Simulation summary

* silicon-I: DFT-PBEsol Poisson's ratio (Hill) 0.230, Vickers hardness HV from an empirical formula 9.302 GPa, longitudinal acoustic velocity (polycrystalline average) 8.701 km s⁻¹, transverse elastic wave velocity in the polycrystal 5.150 km s⁻¹, ΘD (elastic) 624.9 K [experiment: Poisson's ratio 0.22 (polycrystal, polysilicon), Knoop hardness 1150 kgf/mm² (diamond, 300 K), longitudinal speed of sound 9.2 km/s, transverse speed of sound 5845 m/s, or 5.845 km/s (diamond, 298 K), Debye temperature 645 K (cubic, single crystal)]
* Mg1 O3 Zn2 (P6₃mc), uniaxial strain ∥ [11̄00]: +1.6%: PET-OMAD-S (machine-learned potential) V/N 11.9 A^3/atom
* N2 O1 Si1 Zr1 (Cc): DFT-r2SCAN V/N 15.4 A^3/atom
* As1 In4 P3 (R3̄m): DFT-PBEsol unit-cell edge length a 3.892 Å, c-axis length 38.26 Å, density 6.225 g cm⁻³, mean distance to the closest neighbouring atom 2.732 Å, shortest bond length from P to its first coordination sphere 2.710 Å, longest P–neighbour distance in the first coordination sphere 2.755 Å
* Al3 In1 N4 (Cm), uniaxial strain ∥ [001]: +1%: DFT-PBEsol V/N 11.7 A^3/atom
* Ge1 O8 Si1 Zr2 (I4̄), uniaxial strain ∥ [100]: -3%: DFT (LDA) c-axis length 10.49 Å, density 5.809 g cm⁻³, mean distance to the closest neighbouring atom 1.772 Å, shortest bond length from Zr to its first coordination sphere 2.080 Å, longest Zr–neighbour distance in the first coordination sphere 2.315 Å, average transverse strain 1.036 %
* Bi1 Sb1 Te3, ultrathin sheet, isotropic in-plane strain of +3%: HSE06@PBE calculated band gap 0.91 eV
* K2Se3 (Cmc21), -3% biaxial strain in the (010) plane: PBE+D3(BJ) (remark: doubtful) me* 0.59 m0
* S1 Te4 Zn5 (R3m): DFT-PBEsol me* 0.11 m0
* manganese titanate-II: PBE+U maximum site-projected spin moment 4.103 Bohr magnetons [experiment: ordered moment 3.9 μB (for Mn, 2 K, neutron diffraction)]
* Cd1 Hg1 Se1 Te1 (R3m): PBE+D3(BJ) softest optical mode frequency at q = 0 (negative if unstable) 20.34 cm⁻¹
* Mo1 N4 Nb2 Zr1 (P2/m), uniaxial strain ∥ [010]: +0.8%: DFT-PBEsol V/N 10.8 A^3/atom
* C1 Si4 Sn3 (Pm), under 0.5 GPa: DFT-r2SCAN V/N 21.8 A^3/atom
* Al1 As1 Ti1 (Fdd2), ε_biax = +1.2% in the (001) plane: PET-MAD-S 1.6 (machine-learned potential) V/N 16.2 A^3/atom
* Cr1 N3 V2 (Immm): SevenNet-l3i5 (machine-learned potential) V/N 8.8 A^3/atom
* wurtzite InN (P63mc): LAK calculated band gap 0.24 eV [experiment: band gap 0.7 eV (wurtzite, 298 K, approximate)]
* Ag5 Cu1 Sn2 (Pm): LAK calculated band gap 0.00 eV
* Hf4 S7 Se1 (P3m1): PET-MAD-S 1.6+D3(BJ) (machine-learned potential) E_f -1.86 eV per atom
* stannite Cu2CdSnSe4 (I-42m), -2.4% biaxial strain in the (001) plane: DFT-PBEsol softest optical mode frequency at q = 0 (negative if unstable) 44.56 cm⁻¹
* WMo3 (Cmmm): DFT-r2SCAN D(E) averaged from about 0.2 eV below to about 0.2 eV above EF 0.541 states/eV per atom, ⟨vF⟩ 7.621 10⁵ m/s
* BN, sheet: PET-OMAD-S (machine-learned potential) (remark: without LO-TO splitting) highest optical phonon frequency at Γ 1338 cm⁻¹
* Ge8 Se3 Te5 (Cm), ε_biax = +1.5% in the (001) plane: DFT-r2SCAN V/N 26.8 A^3/atom
* Cd1 Se1 Te2 Zn2 (P3m1): Stillinger-Weber (force field) Hill shear modulus 23.55 GPa, Hill-averaged Young's modulus 61.88 GPa, stiffness matrix element C11 83.77 GPa, stiffness matrix element C12 38.97 GPa, stiffness matrix element C13 38.55 GPa, stiffness matrix element C33 100.4 GPa
* Co1 Fe2 Mn1 Ni8 (P4/mmm): PET-OMat-S (machine-learned potential) softest optical mode frequency at q = 0 (negative if unstable) 112.6 cm⁻¹